First-principles data

compound  space group  system  theory  volume [Å³/atom]  experiment
LaSn2  Cmmm, No. 65  -  PBE+D3(BJ)  28.8  -
ScBa2Cu3O7  Pmmm, No. 47  -  DFT (r2SCAN)  12.8  -
NbReS4  P-6m2, No. 187  at 6 gigapascals  r2SCAN+rVV10  17.0  -
Ge2Si  Imm2, No. 44  at 4 gigapascals  Tersoff (force field)  20.8  -
AlB2-type HfB2  P6/mmm, No. 191  -  DFT (PBEsol)  9.7  volume 9.90 Å³/atom (diffraction)
ZrSn3O6  P4/mmm  -  DFT-LDA  13.5  -
ordered W0.375Mo0.625N  C2/m, No. 12  [001] axis strained uniaxially by +1%  DFT (PBEsol)  9.9  -
Ta3Nb4N7  I4/mmm, No. 139  -1% equibiaxial strain in (001)  DFT (PBE)  10.7  -
monoclinic Ag2CO3  -  [010] axis strained uniaxially by -2.4%  DFT (r2SCAN)  12.4  unstrained Ag2CO3 (P21/m): volume 12.57 Å³/atom (diffraction)
Pb4S2SeTe  C2/m, No. 12  -  DFT-LDA  27.8  -
ordered W0.5Mo0.5C  Pmm2, No. 25  -  PET-OMat-S (machine-learned potential)  10.5  -
SC16 GaAs  -  at 6 gigapascals  GFN1-xTB (tight binding)  20.2  GaAs (F-43m) at ambient pressure: volume 22.59 Å³/atom (diffraction)